Within rev-vdW-DF2, tetragonal Ba₂CoZnN in P4/mmm is found to have a density of states N(E) averaged over approximately EF ± 0.2 eV of 0.583 states/eV per atom.
Within DFT (PBEsol), tetragonal RuNiAl₂ in P4/mmm (+1% biaxial strain in the (100) plane) is found to have a density of states N(E) averaged over approximately EF ± 0.2 eV of 0.257 states/eV per atom, an average Fermi velocity of 5.805 10⁵ m/s, an energy relative to the unstrained structure of 2.958 meV atom⁻¹ and a mean in-plane normal stress in the tension-positive convention of 3.849 GPa.
orthorhombic FePtNi₃ in Cmcm was studied in DFT (PBEsol), where its density of states N(E) averaged over approximately EF ± 0.2 eV equals 0.954 states/eV per atom, its near-EF spin polarization equals -56.42 % and its maximum site-projected spin moment equals 2.881 Bohr magnetons.
orthorhombic Zn₂Hg₃SeTe₄ in Immm was studied in HSE06 hybrid DFT, where its density of states N(E) averaged over approximately EF ± 0.2 eV equals 0.304 states/eV per atom.
tetragonal Nb₂Pb in I4/mmm was studied in HSE06 hybrid DFT, where its density of states N(E) averaged over approximately EF ± 0.2 eV equals 0.293 states/eV per atom and its average Fermi velocity equals 5.995 10⁵ m/s.
Within DFT (PBEsol), SrCaCu2As2 in P-3m1 (+1.5% uniaxial strain along [0001]) is found to have a density of states N(E) averaged over approximately EF ± 0.2 eV of 0.139 states/eV per atom, an energy relative to the unstrained structure of 0.824 meV atom⁻¹ and a tension-positive uniaxial stress of 1.119 GPa.
Within r2SCAN meta-GGA, tetragonal Zr₅WZn₂ in I4/mmm is found to have a density of states N(E) averaged over approximately EF ± 0.2 eV of 1.056 states/eV per atom, an elastic tensor component C11 of 184.0 GPa, an elastic tensor component C12 of 77.67 GPa, an elastic tensor component C13 of 95.56 GPa, an elastic tensor component C33 of 115.6 GPa and an elastic tensor component C44 of 54.93 GPa.
Within DFT-LDA, tetragonal Cr₂B is found to have a density of states N(E) averaged over approximately EF ± 0.2 eV of 0.891 states/eV per atom.
Within DFT (PBEsol), hexagonal Zr₆ZnSb₂ in P-62m (at 2 GPa) is found to have a density of states N(E) averaged over approximately EF ± 0.2 eV of 0.634 states/eV per atom.
Within DFT (PBEsol), monoclinic Si₇C in Pm (+3% biaxial strain in the (100) plane) is found to have a density of states N(E) averaged over approximately EF ± 0.2 eV of 0.093 states/eV per atom, an energy relative to the unstrained structure of 22.39 meV atom⁻¹ and a mean in-plane normal stress in the tension-positive convention of 6.627 GPa.
tetragonal ZrPd₈ in I4/mmm (at 8 GPa) was studied in vdW-DF3-opt2, where its density of states N(E) averaged over approximately EF ± 0.2 eV equals 0.914 states/eV per atom.
orthorhombic Ru₂AlB₂ in Cmmm was studied in TM, where its density of states N(E) averaged over approximately EF ± 0.2 eV equals 0.334 states/eV per atom.
Within MS2, HfN in P-62m (+3% biaxial strain in the (0001) plane, other dimensions held) is found to have a density of states N(E) averaged over approximately EF ± 0.2 eV of 0.649 states/eV per atom.
A15 V₃Pt was studied in DFT-LDA, where its density of states N(E) averaged over approximately EF ± 0.2 eV equals 1.488 states/eV per atom.
Experimentally, Ba2CoMoO6 (Fm-3m) has an ordered moment of 2 μB (for Co, 4 K, neutron diffraction). double perovskite Ba₂CoMoO₆ was studied in optB88-vdW+SOC, where its density of states N(E) averaged over approximately EF ± 0.2 eV equals 0.463 states/eV per atom, its maximum site-projected spin moment equals 1.315 Bohr magnetons and its magnitude of the largest atomic orbital magnetic moment equals 0.082 Bohr magnetons.
Within SCAN+rVV10, rhombohedral NbMoSi₃C₅ in R3m is found to have a density of states N(E) averaged over approximately EF ± 0.2 eV of 0.373 states/eV per atom.
monoclinic TiAl₆ in C2/m was studied in r2SCAN meta-GGA, where its density of states N(E) averaged over approximately EF ± 0.2 eV equals 0.621 states/eV per atom, its GH equals 32.93 GPa, its Hill Young's modulus EH equals 88.82 GPa, its Poisson's ratio νH in the Hill approximation equals 0.348, its vL (polycrystal) equals 6.783 km/s and its aggregate shear-wave velocity VS equals 3.271 km/s.
hexagonal Hf₃Zr₃CoBi₂ in P-62m was studied in MGGAC, where its density of states N(E) averaged over approximately EF ± 0.2 eV equals 0.641 states/eV per atom.
tetragonal Mn₂SnGe in I4mm (+2% biaxial strain in the (001) plane) was studied in HSE06 hybrid DFT, where its density of states N(E) averaged over approximately EF ± 0.2 eV equals 0.227 states/eV per atom, its average Fermi velocity equals 2.340 10⁵ m/s, its energy relative to the unstrained structure equals 7.564 meV atom⁻¹ and its mean in-plane normal stress in the tension-positive convention equals 4.384 GPa.
tetragonal VWMoMn in P4₂/mmc was studied in DFT (PBEsol), where its density of states N(E) averaged over approximately EF ± 0.2 eV equals 0.490 states/eV per atom.
Within r2SCAN meta-GGA, trigonal LuGeTeO₆ in P312 (on the lattice of LaGeTeO6) (remark: doubtful: the average over energy may be far from the value at the Fermi level itself, and can even change the other way) is found to have a density of states N(E) averaged over approximately EF ± 0.2 eV of 0.505 states/eV per atom.
cubic TaNb₃C₄ in Pm-3m was studied in DFT (PBEsol), where its density of states N(E) averaged over approximately EF ± 0.2 eV equals 0.342 states/eV per atom.
monoclinic Zr₃S₃Se₂Te in Cm (-4.5% biaxial strain in the (001) plane, other dimensions held) was studied in GFN1-xTB (tight binding), where its density of states N(E) averaged over approximately EF ± 0.2 eV equals 0.871 states/eV per atom.
Hf3Nb3Pt2 in Pmm2 (-4.5% uniaxial strain along [010]) was studied in r2SCAN meta-GGA, where its density of states N(E) averaged over approximately EF ± 0.2 eV equals 0.569 states/eV per atom, its energy relative to the unstrained structure equals 38.26 meV atom⁻¹ and its tension-positive uniaxial stress equals -15.46 GPa.